BEEF-vdW run on ZnCo2Sc (Cmcm) (remark: doubtful) finished: average volume per atom = 13.5 Å³/atom
r²SCAN run on Co2Sc2Mg3 (P2/m) finished: average volume per atom = 19.1 Å³/atom
PET-OMat-S (machine-learned potential) run on AgZn7La2 (Amm2) finished: average volume per atom = 20.4 Å³/atom
r²SCAN run on Ir4Mg3Si (Fmmm) finished: average volume per atom = 14.0 Å³/atom
PBEsol run on Hg6CdZnTe8 (Pm) finished: average volume per atom = 33.7 Å³/atom
PET-MAD-S 1.6 (machine-learned potential) run on Ba6Mg6In4GaGe (P-62m) finished: average volume per atom = 32.5 Å³/atom
r²SCAN run on PdAu8 (I4/mmm) finished: average volume per atom = 17.2 Å³/atom
vdW-DF-cx run on LaCuIn3 (Fmm2) finished: average volume per atom = 23.6 Å³/atom
PET-OMat-S (machine-learned potential) run on Au6Ca3Si2Ge4 (Fmm2) finished: average volume per atom = 20.6 Å³/atom
PBEsol run on Zn2MoHf2 (Cmmm) finished: average volume per atom = 17.3 Å³/atom
r2SCAN+D3(BJ) run on orthorhombic SiP2 (Pnma) finished: average volume per atom = 20.3 Å³/atom [measured: SiP2 (Pa-3): volume 15.36 Å³/atom (diffraction)]
PBEsol run on Na2K4PSb (Amm2) finished: average volume per atom = 33.3 Å³/atom